DFT results

According to PET-MAD-S 1.6 (machine-learned potential), MgSiPAs (space group R3m) has a volume of 22.6 Å³/atom. According to GGA-PBEsol, TaNbAsP (space group Imm2, No. 44) ((100)-plane biaxial strain: -0.5%) has a volume of 16.3 Å³/atom. At the GGA-PBEsol level, YNbO4 (space group P-4m2) shows a volume of 11.3 Å³/atom. Experiment gives YNbO4 (C2/c) a volume of 12.22 Å³/atom (diffraction). According to PBE+D3(BJ), ordered WS1.25Se0.75 (space group Cm, No. 8) has a volume of 18.3 Å³/atom.